With optPBE-vdW, we obtain for the (110) Fe8Zn surface in #139 (11.9-Å-thick slab) a near-Fermi-level density of states (DOS, window half-width ≈ 0.2 eV) of 1.083 states/eV per atom, a spin polarisation near the Fermi level of -43.27 % and a highest spin magnetic moment among all atomic sites of 2.667 μB.
With r²SCAN, we obtain for substitutional lead on the palladium site (Pb_Pd) (11-fold site) in Fe2P-type Pd2Ge (x_Pb = 16.7%) a near-Fermi-level density of states (DOS, window half-width ≈ 0.4 eV) of 0.348 states/eV per atom.
Calculations on Sn5Ge7 in #143 with OFR2 yield a near-Fermi-level density of states (DOS, window half-width ≈ 0.4 eV) of 0.098 states/eV per atom.
With r2SCAN+SOC, we obtain for Pd5AgSn3 in #193 a near-Fermi-level density of states (DOS, window half-width ≈ 0.4 eV) of 0.329 states/eV per atom.
Calculations on MnFeB2 in #26 with PET-OMat-S (machine-learned potential) yield a cell volume per atom of 8.2 Å3/atom.
Calculations on the (10-10) Ti3N surface in #167 (5.9-Å-thick slab) with r²SCAN yield a work function Φ of 3.22 eV.
Calculations on Mg3ZnSi4N8 in C2 with evGW0@PBEsol yield a computed energy band gap of 4.76 eV.
With GGA-PBEsol, we obtain for the (100) DyCo2Si2 surface in #139 (3.8-Å-thick slab) a specific surface energy of 2.26 J/m².
Calculations on a neutral interstitial helium atom (He_i) in Sc4ZrO in #2 (simulation box of 36 atoms) with r²SCAN yield a near-Fermi-level density of states (DOS, window half-width ≈ 0.4 eV) of 1.017 states/eV per atom.
Calculations on the (11-20) CsFeGaF6 surface in #149 (10.8-Å-thick slab) with GGA-PBEsol yield a conduction band minimum below the vacuum level of 3.75 eV.
With LDA+U, we obtain for a neutral uranium-site vacancy (V_U) in NaUO4 in #166 (simulation box of 24 atoms) (remark: doubtful) a near-Fermi-level density of states (DOS, window half-width ≈ 0.4 eV) of 0.467 states/eV per atom and a spin polarisation near the Fermi level of -27.10 %.
Calculations on a (100)-oriented film of Ba2CdB2O6 (approx. thickness 8 Å, Pb instead of the outermost Ba) with HSE yield a conduction band minimum below the vacuum level of 2.42 eV.
Calculations on neutral antisite tin on the tellurium sublattice (Sn_Te) (3-fold site) in SnSTe in #160 (simulation box of 24 atoms) with HSE yield a near-Fermi-level density of states (DOS, window half-width ≈ 0.4 eV) of 0.260 states/eV per atom.
With DD-r2SCANH, we obtain for Ba3Ti2MnO9 in #164 a computed energy band gap of 2.86 eV.
With r²SCAN, we obtain for substitutional boron on the nitrogen site (B_N) (next to 3 Ti and 3 Zr) in ZrTiV2N4 in #166 (x_B = 4.17%) (remark: doubtful: the cells may differ in a second way, such as a distortion that only some of them made, so their differences needn't come from the stated change) a lattice parameter a of 3.036 angstrom, a lattice parameter c of 58.79 angstrom, an average distance from the dopant site to its 6 nearest neighbors of 2.193 angstrom and a relative change in mean atomic volume of 1.138 %.
Calculations on the (11-20) surface of KVSe2 in P63/mmc (6.9 Å film) with r²SCAN (remark: doubtful: the cells may differ in a second way, such as a distortion that only some of them made, so their differences needn't come from the stated change) yield an IP of 3.14 eV.
With r²SCAN, we obtain for substitutional fluorine on the nitrogen site (F_N) (site 4 of 4) in TaNb6C3N4 in #8 (1 out of 12) a lattice parameter a of 7.736 angstrom, a b lattice parameter of 3.002 angstrom, a lattice parameter c of 13.51 angstrom, an average distance from the dopant site to its 6 nearest neighbors of 2.344 angstrom and a relative change in mean atomic volume of 0.612 %.
With TM, we obtain for WRu3 in I4/mmm a near-Fermi-level density of states (DOS, window half-width ≈ 0.2 eV) of 0.846 states/eV per atom and an average electron speed at the Fermi level of 4.898 10⁵ m/s.
With r2SCAN+D3(BJ), we obtain for ordered In0.6Al0.4Sb in #119 a heat of formation of -0.21 eV per atom.
Calculations on the (001) YScIr surface in #62 (8.6-Å-thick slab) with HSE yield a computed energy band gap of 0.00 eV.
With r²SCAN, we obtain for CoPt3Cu3 in #160 a cell volume per atom of 13.4 Å3/atom.
Calculations on Rh2Ni3 in #71 with SOGGA yield a near-Fermi-level density of states (DOS, window half-width ≈ 0.2 eV) of 1.745 states/eV per atom, a spin polarisation near the Fermi level of -16.96 % and a highest spin magnetic moment among all atomic sites of 0.694 μB.
Calculations on the (11-20) surface of Nb4NiInC2 in P-6m2 (4.7 Å film) with HSE yield a work function Φ of 3.92 eV.
With sX-LDA, we obtain for the (11-20) SrAuP surface in #194 (4.3-Å-thick slab) an IP of 3.91 eV.
Calculations on the (010) VCr3 surface in #63 (8.0-Å-thick slab) with LDA yield a computed energy band gap of 0.00 eV.
In experiments on Cu (Fm-3m), the volume is 11.49 Å³/atom (180 K, diffraction). With EAM (force field), we obtain for hcp copper a cell volume per atom of 11.8 Å3/atom.
With PBEsol+DMFT, we obtain for Fe13Ge3 in Pm-3m a maximum dynamically screened moment of a d shell in the paramagnetic state of 2.419 μB and a highest instantaneous on-site magnetic moment of the d electrons of 2.649 μB.
Calculations on neutral antisite molybdenum on the tellurium sublattice (Mo_Te) in ordered MoS1.5Te0.5 in #26 (simulation box of 24 atoms) with r2SCAN+rVV10 yield a mean outward NN displacement Δr around the defect of -0.082 angstrom and a max. displacement of host atoms of 0.142 angstrom.
With LDA, we obtain for substitutional lead on the tungsten site (Pb_W) (site 2 of 2) in Ti3Nb2W2N7 in #156 (x_Pb = 25%) a near-Fermi-level density of states (DOS, window half-width ≈ 0.4 eV) of 0.403 states/eV per atom.
Calculations on substitutional molybdenum on the indium site (Mo_In) in rock-salt indium monoarsenide in #225 (1 out of 16) with GGA-PBEsol (remark: doubtful) yield an energy of substitution of 0.43 eV.
With GGA-PBEsol, we obtain for Ir4Ni in I4/m a near-Fermi-level density of states (DOS, window half-width ≈ 0.2 eV) of 1.233 states/eV per atom, a Hill shear modulus of 191.8 GPa, a Young's modulus (Voigt–Reuss–Hill average) of 487.8 GPa, a c11 of 569.9 GPa, a c12 of 243.2 GPa and a c13 of 259.8 GPa.
Calculations on the (110) ordered W0.5Mo0.5Al surface in #99 (4.6-Å-thick slab) with HSE03+SOC yield a work function Φ of 4.50 eV.